Computed values

| formula | space group | theory | atomic volume [A^3/atom] | measured |
|---|---|---|---|---|
| Ta<sub>3</sub>S<sub>2</sub> | Aem2 | DFT (r2SCAN) | 18.3 | volume = 18.05 Å³/atom (diffraction) |
| K<sub>5</sub>Li<sub>15</sub>Si<sub>5</sub>O<sub>19</sub>(O<sub>2</sub>) | P1 | DFT (r2SCAN) | 10.9 | - |
| NaAlGe<sub>2</sub>O<sub>6</sub> | C2 | DFT (r2SCAN) | 11.0 | - |
| LuAcAg<sub>2</sub> | Fm-3m | DFT (r2SCAN) | 26.8 | - |
| fcc thorium | - | DFT-PBE | 32.1 | volume = 32.86 Å³/atom (diffraction) |
| Rh<sub>3</sub>Zn<sub>2</sub>Ge | Cmcm | DFT (r2SCAN) | 13.4 | - |
| Zn<sub>3</sub>BeTe<sub>4</sub> | I-42m | hybrid DFT (HSE06) | 27.2 | - |
| YNbN<sub>2</sub> | P6<sub>3</sub>/mmc | DFT-PBE | 12.2 | - |
| Mg<sub>2</sub>Zr | I4/mmm | DFT (r2SCAN) | 22.3 | - |
| CsPt2Ge2 | Fmmm | DFT-PBE | 27.3 | - |
| BaAu | P-6m2 | DFT-PBE | 37.9 | BaAu (Pnma): volume = 32.83 Å³/atom (diffraction) |
| La<sub>3</sub>Cu<sub>4</sub>Sn<sub>4</sub> | Immm | DFT (r2SCAN) | 22.9 | - |
| AcGaSi | I4<sub>1</sub>md | DFT (r2SCAN) | 24.7 | - |
| ThCu<sub>2</sub>As<sub>2</sub> | P-3m1 | r2SCAN+rVV10 | 19.6 | - |
| cubic rubidium calcium fluoride | - | DFT (r2SCAN) | 17.6 | volume = 17.56 Å³/atom (diffraction) |
| ScNi4Al8 | I4/mmm | DFT (r2SCAN) | 13.8 | - |
| CrOCl | Pmmn | r2SCAN+rVV10 | 15.7 | - |
| PoOBr<sub>2</sub> | Cmcm | r2SCAN+rVV10 | 26.5 | - |
| K<sub>3</sub>MoO<sub>4</sub>(OH) | Cc | DFT (r2SCAN) | 16.7 | - |
| MnGa<sub>4</sub> | Im-3m | DFT (r2SCAN) | 17.3 | - |
| Rb2Li3InS4 | P42/nnm | DFT (r2SCAN) | 23.5 | - |
| Zr<sub>4</sub>Al<sub>3</sub> | P6/mmm | DFT (r2SCAN) | 19.8 | - |
| VO<sub>2</sub>(NO<sub>3</sub>) | P2<sub>1</sub>/m | r2SCAN+rVV10 | 13.5 | - |
| Pd<sub>3</sub>H<sub>4</sub> | Fm-3m | r2SCAN+rVV10 | 9.9 | - |
| tetrataenite (FeNi) | - | DFT (r2SCAN) | 11.2 | volume = 11.49 Å³/atom (diffraction) |
| LiThPbSb | P4/nmm | r2SCAN+rVV10 | 26.1 | - |
| tetragonal barium peroxide | I4/mmm | r2SCAN+rVV10 | 16.3 | volume = 16.33 Å³/atom (diffraction) |
| Y<sub>2</sub>RuGa | P4/mmm | r2SCAN+rVV10 | 21.0 | - |
| ThIr3B2 | P6/mmm | r2SCAN+rVV10 | 13.8 | volume = 13.84 Å³/atom (diffraction) |
| PbTaS2 | P-6m2 | DFT-PBE | 22.3 | - |
| GdOBr | Pmmn | r2SCAN+rVV10 | 24.4 | - |
| magnesium cyanamide | R-3m | DFT (r2SCAN) | 10.8 | - |